Q: What does a learned potential give for the La-Ir-Al compound LaIr$_2$Al (R-3m) (pair: Al Ir)?
A: The energy cost of the most favorable two-atom site exchange from a machine learning interatomic potential, in cells relaxed by that potential and not by DFT is 1.08 eV and the lowest alternative site-ordering energy with the crystal as zero, by MLIP on cells optimised with the MLIP and not DFT (smallest cells, or any cell when clearly below zero) is 68 meV atom⁻¹.

Task: estimate the GGA-PBEsol result for Li9Hg (R-3m).
Answer: V/N 19 Å3/atom

Q: What does r2SCAN+rVV10 give for strontium antimonide (SrSb$_4$) (Im-3m)?
A: The ΔH$_f$ is 0.2 eV/atom.

Task: estimate the r2SCAN+rVV10 result for InGa2Se3 (Cmcm).
Answer: calculated Kane energy at the minimum direct band gap 2.89 eV

Task: estimate the Boltzmann equation in PET-MAD, on a structure that the potential relaxed and DFT didn't result for potassium rhodium oxide (KRhO$_2$) (R-3m) (temperature: 300, grain: 20).
Answer: fractional contribution of the wave-like channel to κ$_{ph}$ at T = 300 K from the BTE using a machine-learning potential (MLP) 0.0 %, relative weight of the four-phonon channel in the scattering of phonons that carry heat, from MLIP-based Boltzmann transport at 300 K 17 %, cutoff MFP giving half of the total lattice thermal conductivity at 300 K by the BTE with a machine-learned force field 62.6 nm and average lattice thermal conductivity at 300 K for a grain size of 20 nm (BTE, machine-learning potential) 11.13 W/m·K

Measurements on LaGa2 (P6/mmm) find a formation enthalpy of -0.7172 eV/atom (298 K, direct synthesis calorimetry).
Task: estimate the r²SCAN result for the La-Ga compound LaGa$_2$ (P6/mmm).
Answer: ΔH$_f$ -0.8 eV/atom

Task: estimate the r²SCAN result for ScHO (P2$_1$/c).
Answer: V/N 11 Å3/atom

Q: What does r2SCAN+rVV10 give for TlNbCl6 (C2/c)?
A: The theoretical density is 4.12 g/cm³, the signed distance to the hull of all other phases (positive above) is -45 meV atom⁻¹ and the cohesive energy E$_c$ is 3.66 eV/atom.

Q: What does r2SCAN+U give for lithium cobalt fluoride (Li$_3$CoF$_5$) (P3)?
A: The ΔH$_f$ is -2.9 eV/atom.

Task: estimate the DD-r2SCANH with spin-orbit coupling result for LiSbSi2O6 (C2/c).
Answer: E$_g$^dir − E$_g$ (DD-r2SCANH) 0.00 eV

Q: What does r²SCAN give for scandium selenide (Sc$_2$Se$_3$) (P3m1)?
A: The V/N is 25 Å3/atom.

Q: What does r²SCAN give for Li2SbAs (P212121)?
A: The V/N is 21 Å3/atom.

Q: What does r²SCAN give for lithium barium mercury antimonide (Li$_2$BaHgSb$_2$) (P3m1)?
A: The V/N is 27 Å3/atom.

Task: estimate the Boltzmann equation in PET-OMAD, on a structure that the potential relaxed and DFT didn't result for indium gallium oxide (InGaO$_3$) (R-3) (temperature: 300).
Answer: fractional contribution of the wave-like channel to κ$_{ph}$ at T = 300 K from the BTE using a machine-learning potential (MLP) 4 %, relative weight of the four-phonon channel in the scattering of phonons that carry heat, from MLIP-based Boltzmann transport at 300 K 5 % and cutoff MFP giving half of the total lattice thermal conductivity at 300 K by the BTE with a machine-learned force field 72.8 nm

Q: What does rev-vdW-DF2 give for rhombohedral Bi$_2$Te$_3$?
A: The magnetic moment per atom is 0.0 μB per atom.

Task: estimate the r2SCAN+rVV10 result for NaSnAs (P63mc).
Answer: lowest Γ-point optical vibrational wavenumber 37 cm-1 and top of the phonon spectrum at Γ with the LO–TO correction applied 228 cm-1

Q: What does GGA-PBE give for CuAsTe2 (P63mc)?
A: The V/N is 26 Å3/atom.

Q: What does r²SCAN give for gallium hafnium nitride (Ga$_3$HfN$_4$) (P3m1)?
A: The calculated band gap is 0.0 eV.

In the lab, SiSe2 (Ibam) shows a volume of 28.25 Å³/atom (diffraction).
Q: What does r2SCAN+rVV10 give for SiSe$_2$ (Pna2$_1$)?
A: The V/N is 25 Å3/atom.

Q: What does r²SCAN give for YCd2In (P4/mmm)?
A: The ρ(300 K) for 8 nm × 8 nm wire from r2SCAN is 30.9 uOhm cm.

Q: What does r²SCAN give for the Y-Be compound YBe$_2$ (Fd-3m)?
A: The calculated band gap is 0.0 eV.

Task: estimate the GGA-PBEsol result for titanium nitride (Ti$_3$N$_2$) (Immm).
Answer: ΔH$_f$ -1.7 eV/atom

Q: What does r²SCAN give for Mg$_2$NF (Pmma)?
A: The ε$_s$ is 9.

Task: estimate the r2SCAN, from the optical spectrum result for the Sr-Cu-Ga compound SrCu$_2$Ga (R-3m).
Answer: free-carrier plasma energy 5.87 eV